DFT results

* BaSnSb2S6 (P21/c): r²SCAN+rVV10 V/N 25 Å³/atom
* tungsten rhodium phosphide (W₃RhP₂) (P4₂/mmc): r²SCAN+rVV10 V/N 15 Å³/atom
* Mn2HTeBr (I4mm): r²SCAN+rVV10 V/N 22 Å³/atom
* strontium tungsten germanide (SrW₄Ge) (Pmm2): DFT (r2SCAN) V/N 21 Å³/atom
* Fe₂TaAl intermetallic (Cm): DFT (r2SCAN) V/N 14 Å³/atom
* In1 N3 O6 (R-3): DFT (r2SCAN) V/N 14 Å³/atom
* Ac1 S3 Sb1 (I4/mcm): r²SCAN+rVV10 V/N 26 Å³/atom
* scandium rhodium oxide (ScRh₃O₆) (Pc), spin-unpolarized: DFT (r2SCAN) V/N 10 Å³/atom
* gallium titanium tantalum oxide (GaTi₂TaO₈) (P2/m): r²SCANh V/N 11 Å³/atom
* aluminum silicide (AlSi₆) (P-3m1): DFT (r2SCAN) V/N 20 Å³/atom
* Be1 C1 N2 (I-4m2): DFT (r2SCAN) V/N 9 Å³/atom
* Mn2GaGe (I4/mmm): DFT (r2SCAN) V/N 15 Å³/atom
* NdW2O7 (Cmcm): DFT (r2SCAN) V/N 13 Å³/atom
* niobium molybdenum manganese phosphide (NbMoMn₃P₅) (Pmn2₁): r²SCAN+rVV10 V/N 14 Å³/atom
* zinc manganese tin oxide (Zn₂MnSnO₆) (P-31c): r²SCAN+U+rVV10 V/N 11 Å³/atom
* mercury nickel selenide (HgNiSe₂) (C2/m): r²SCAN+rVV10 V/N 22 Å³/atom
* magnesium silicide (Mg₄Si) (I4/mmm): DFT (r2SCAN) V/N 23 Å³/atom
* iron tantalum oxide (FeTaO₄) (P-1): r²SCAN+U+rVV10 V/N 10 Å³/atom
* Au1 Cu1 Ge1 Se3 (P4/nmm): r²SCAN+rVV10 V/N 21 Å³/atom
* strontium zinc oxide (Sr₄ZnO₅) (Pmn2₁): DFT (r2SCAN) V/N 16 Å³/atom
* Cu2 F1 O2 Rh1 (Pnma): DFT (r2SCAN) V/N 12 Å³/atom
* C1 Nb2 S4 Sr3 (P2/m): DFT (r2SCAN) V/N 23 Å³/atom
* yttrium germanide (Y₇Ge) (C2/m): DFT (r2SCAN) V/N 31 Å³/atom
* iron niobium telluride (FeNbTe₂) (P3m1): DFT (r2SCAN) V/N 26 Å³/atom; vs measured: FeNbTe2 (Pmna): volume = 22.38 Å³/atom (diffraction)